Calculated properties

Calculations on Na₂CrO₄ in R-3, no. 148 with GGA-PBEsol (remark: without LO-TO splitting) yield a maximum zone-center phonon frequency (no LO-TO splitting) of 958 1/cm. With vdW-DF2, we obtain for CoSn2 in I4/mcm (+1.6% biaxial strain in the (100) plane, other dimensions held) a theoretical band gap E_g of 0.00 eV. Calculations on AlHfTi₂N₄ in P2/m, no. 10 (using the ScHfTi₂N₄ cell parameters) with r²SCAN yield a mean NN distance of 2.150 Å and an average Al-site bond length (6 nearest neighbors) of 2.116 Å. With PET-MAD-S 1.6 (machine-learned potential), we obtain for Tl₂ZnF₄ in I4/mmm, no. 139 a volume per atom of 16.7 Å3/atom. Calculations on Sc₄Y₃Te in Cmmm, no. 65 with r²SCAN yield a volume per atom of 29.8 Å3/atom. With r2SCAN+SOC, we obtain for CaLaY₂Te₄ in P2/m, no. 10 (+1.6% [001] uniaxial strain, lateral dimensions fixed) a theoretical band gap E_g of 0.00 eV. With PBEsol+DMFT, we obtain for Pd₃InSn₂ in P6/mmm, no. 191 (P6/mmm-type order, 60% pairs of dissimilar atoms) a largest long-lived d-shell local moment in the paramagnetic state of 0.009 μB, a highest instantaneous on-site magnetic moment of the d electrons of 0.686 μB and a quasiparticle mass renormalization of 1.012. Calculations on Co₂AsO₆ in P-31m, no. 162 with GGA-PBEsol yield a volume per atom of 8.6 Å3/atom. With r²SCAN, we obtain for Si₂GeSn in P2/m, no. 10 (+0.5% (010) biaxial strain) a maximum distance from Ge to its first-shell neighbors of 2.567 Å and a strain perpendicular to the (010) plane of -0.354 %. Calculations on Sc₄SbTe₂Se in I4/mmm, no. 139 with MACE-MPA-0 (machine-learned potential) yield a single-crystal elastic constant C44 of 21.86 GPa, a polycrystalline Poisson's ratio ν (Hill average) of 0.270, an isotropic aggregate V_P of 4.513 km s⁻¹, a S-wave velocity of the polycrystalline material of 2.535 km s⁻¹ and an elastic Debye temperature θ_D of 289.9 K. With r²SCAN, we obtain for NiSeO3 in Pnma (-4.5% biaxial strain in the (001) plane) (remark: not the ground state) a volume per atom of 10.3 Å3/atom. With MS1, we obtain for SiH₈ in I-4m2, no. 119 (under 2 GPa pressure) a theoretical minimum direct energy gap of 7.550 eV. Calculations on Ti₂InN in P6₃/mmc, no. 194 with LAK yield a theoretical band gap E_g of 0.00 eV. In experiments on Ti2InN (P63/mmc), the band gap is 0 eV (Cr2AlC type, a metal, no gap). With PBEsol+SOC, we obtain for ScFeO₃ in R-3c, no. 167 a D(E) averaged from about 0.2 eV below to about 0.2 eV above E_F of 0.534 states/eV per atom, a largest on-site spin moment of 0.874 μB and a largest orbital moment magnitude on any atom of 0.036 μB. Experimentally, ScFeO3 (R3c) has an ordered moment of 3.71 μB (for Fe, roughly, at 5 K). With vdW-DF-C09, we obtain for NaLaIn₂I₆ in R3, no. 146 (remark: doubtful: it relaxed to a cell whose proportions differ from the given one's by over 8%) a direction-averaged hole mass m_h (harmonic mean) of 1.545 m0. Calculations on GeBi₂S₂Te₂ in Imm2, no. 44 with PET-OMAD-S (machine-learned potential) yield a volume per atom of 28.9 Å3/atom. Calculations on B-Ta₂O₅ (+1.5% [100] uniaxial strain) with evGW0@r2SCAN yield a theoretical band gap E_g of 4.77 eV. When unstrained Ta2O5 (phase not stated) is measured, the band gap is 4.0 eV. With GGA-PBEsol, we obtain for L21 FeNi₂Ga (moments aligned in the same direction) a D(E) averaged from about 0.4 eV below to about 0.4 eV above E_F of 1.003 states/eV per atom, a degree of spin polarisation around E_F of -52.44 % and a largest on-site spin moment of 2.734 μB. Calculations on K₂ZrF₆ in P-62m, no. 189 with PBEsol+SOC yield a theoretical minimum direct energy gap of 6.751 eV. With WC, we obtain for B11 TiAg in P4/nmm (remark: doubtful: it includes the strain energy of another functional's geometry) a heat of formation of -0.09 eV atom⁻¹. In the lab, TiAg (P4/nmm) shows a formation enthalpy of -3.199 kJ/mol (powder, direct synthesis calorimetry). Calculations on HgGaCl₄ in P-1, no. 2 (+2.4% [100] uniaxial strain, lateral dimensions fixed) with HSE06+D3 yield a theoretical band gap E_g of 3.96 eV. With MACE-MPA-0 (machine-learned potential), we obtain for Mn₃Pd in P-4m2, no. 115 (remark: doubtful) an elastic Debye temperature θ_D of 366.6 K. Calculations on Mg₃IrAu₂ in P4/mmm, no. 123 with LDA yield a volume per atom of 15.9 Å3/atom. With r²SCAN, we obtain for NaIrF₆ in R-3m, no. 166 a largest on-site spin moment of 1.307 μB. Calculations on Zr3S in P6322 with GGA-PBEsol yield a Voigt–Reuss–Hill shear modulus of 41.03 GPa, an aggregate Young's modulus Y (VRH) of 110.5 GPa, a single-crystal elastic constant C11 of 175.1 GPa, a single-crystal elastic constant C12 of 88.66 GPa, a single-crystal elastic constant C13 of 98.06 GPa and a single-crystal elastic constant C33 of 161.9 GPa. With r²SCAN, we obtain for ZnGeAs₂ in P-4m2, no. 115 a heat of formation of -0.21 eV atom⁻¹. Measurements on ZnGeAs2 (I-42d) find a formation enthalpy of -73.2 kJ/mol. With HSE06, we obtain for Ti₂CoNi₂Si₄ in P-3m1, no. 164 a volume per atom of 13.7 Å3/atom. With LDA, we obtain for Ba₂CoPO₆ in Fm-3m, no. 225 (non-spin-polarized) a D(E) averaged from about 0.4 eV below to about 0.4 eV above E_F of 0.732 states/eV per atom. With LDA, we obtain for PbMg₂Se₂Te in Immm, no. 71 a m_e* of 0.29 m0. Calculations on Mg₄Pt₂PdAu in R-3m, no. 166 with rev-vdW-DF2 (remark: doubtful: the cell isn't fully relaxed) yield a D(E) averaged from about 0.2 eV below to about 0.2 eV above E_F of 0.336 states/eV per atom. Calculations on CrTe₂ in Pnnm, no. 58 (+1% (001) biaxial strain, out-of-plane dimension fixed) with HSE06 (remark: not the ground state) yield a net magnetization of 0.00 μB/atom. Experiment gives unstrained CrTe2 (P-3m1) a saturation moment per atom of 0.7 μB (magnetisation). With OFR2, we obtain for Ge₃Si₄C₅ in P3m1, no. 156 a D(E) averaged from about 0.4 eV below to about 0.4 eV above E_F of 0.174 states/eV per atom.